| Formula | Space group | Case | Method | Remark | Result | measured |
|---|---|---|---|---|---|---|
| ordered AlP₀.₅As₀.₅ | P3m1, #156 | uniaxially strained by +3% along [0001], zero transverse strain | PBEsol | - | calculated energy gap 1.47 eV | - |
| Na₂ScGaS₄ | I4̄, #82 | - | LDA | - | ε(0) 8.4 | - |
| Ba₄Cd₂Bi₃As | Cm, #8 | - | HSE06 | - | volume 38.3 Å^3/atom | - |
| zirconium silicate | P6₃mc, #186 | - | PBEsol | without LO-TO splitting | highest-frequency Γ mode without LO–TO splitting 1102 1/cm | ZrSiO4 (zircon, tetragonal, I41/amd): highest zone-centre phonon = 1008 cm⁻¹ (Raman spectroscopy) |
| NiAs-type titanium arsenide | P6₃/mmc, #194 | external pressure of 2 GPa | r2SCAN+rVV10 | - | volume 17.3 Å^3/atom | - |
| TiNb₂MoN₄ | P3m1, #156 | - | BLYP | doubtful: it includes the strain energy of another functional's geometry | ΔH_f -0.87 eV atom⁻¹ | - |
| KTlSSe | I212121 | - | r2SCAN | - | m_h* (harmonic average over directions) 0.643 m_0 | - |
| Pd₂Tl₃ | P3̄m1, #164 | under biaxial strain of -1.6% in the (101̄0) plane | r2SCAN+SOC | - | DOS near E_F (about ±0.2 eV) 0.281 states/eV per atom | - |